Simulation summary

r2SCAN predicts that NbVNi$_{2}$Sn$_{2}$ intermetallic (space group P6$_{3}$/mmc) has a ΔE$_{f}$ of -0.19 eV per atom.
r2SCAN+rVV10 gives the cesium potassium gold arsenide CsK$_{2}$Au$_{3}$As$_{2}$ (space group R-3m) a mass density of 7.04 g/cm³ and a cohesive energy of the solid of 3.10 eV per atom.
r2SCAN predicts that the strontium iron boride SrFe$_{4}$B$_{4}$ (space group P4$_{2}$/n) has a V/N of 11.1 A^3/atom.
vdW-DF-cx predicts that Sb2TeS (space group P21/m) has a net spin moment of 0.00 μ_B/atom.
Experiment gives BaCuScS3 (Cmcm) a band gap of 2.06 eV (powder, diffuse reflection spectroscopy). r2SCAN gives BaCuScS3 (space group Cmcm) a computed band gap E$_{g}$ of 1.06 eV.
r2SCAN gives NbMnCo$_{2}$ intermetallic (space group Fm-3m) a shear elastic modulus of 94.1 GPa and a modulus of elasticity of 242 GPa.
r2SCAN predicts that the silver fluoride Ag$_{2}$F$_{3}$ (space group Pnma) has a ΔE$_{f}$ of -1.25 eV per atom.
PBE gives the lutetium iridium germanide LuIr$_{2}$Ge$_{2}$ (space group P4/nmm) a mass density of 13.14 g/cm³, a decomposition energy ΔE$_{d}$ (compound minus competing phases) of 91 meV per atom, a cohesive energy of the solid of 5.93 eV per atom and a N(E$_{F}$) of 0.48 per eV per atom.